Sc18GeTe28 (R3) by r²SCAN+rVV10 → magnetization M 0.00 μB per atom
Ca2FeAlO5 (Ima2) by r²SCAN+U → magnetization M 0.00 μB per atom
pyrochlore-type In2Si2O7, ion: Cu, by: interstitial, directions: 1 by a search for hops corrected in HSE06 (with a learned potential, which alone relaxed some or all structures) → E_m (Cu_i, lowest-barrier path, HSE06) 1.40 eV
Pb2Sb3O9Br (R-3) by HSE06+D3 → computed direct gap E_g^dir 3.29 eV, computed band-gap energy (incl. SOC) 3.04 eV, volumetric mass density 6.78 g/cc, ΔE vs. competing phases 18 meV/atom
TiPt3 (P63/mmc) by r²SCAN → formation energy from the elements -0.91 eV atom⁻¹
Be3Ga2Hf3O12 (Ia-3d) by r²SCAN → volumetric mass density 7.95 g/cc, ΔE vs. competing phases 62 meV/atom, atomisation energy per atom 6.58 eV atom⁻¹
ordered MgSe0.5S0.5 (R-3m) by an optimally tuned hybrid (PBE-based) → SR exact-exchange weight from optimal tuning 37.1 %, spread of the Wannier function used for tuning 2.26 Å²
Sc2Ge3Br6Cl6 (P-31m) by r²SCAN+rVV10 → average volume per atom 27.8 Å³ per atom
Re2O7 (101) surface (P21/m) by r²SCAN → IP 9.04 eV
sapphire (Al2O3) by r²SCAN → computed bandgap energy 7.13 eV [expt.: band gap = 8.8 eV]
(SF6)(F2) (C2/m) by r²SCAN → electronic contribution to the dielectric constant from r2SCAN 1.80
Li4NiSn4O12 (Pc) by HSE → computed bandgap energy 2.76 eV
Ge4Se9 (Pca21) by the study of doping limits (r²SCAN+rVV10, against HSE06's band edges) → n-type doping limit (E_CBM − E_F) 0.11 eV, lowest Fermi level attainable by p-type doping, referenced to the VBM 0.07 eV
ZnRu3 (001) surface (P21/m) by r²SCAN → vacuum work function 4.66 eV
BiBO3 (P21/c) by HSE → computed direct gap E_g^dir 4.54 eV, computed band-gap energy (incl. SOC) 3.67 eV
GaTl2Pt3 (P6/mmm) by r²SCAN → formation energy from the elements -0.36 eV atom⁻¹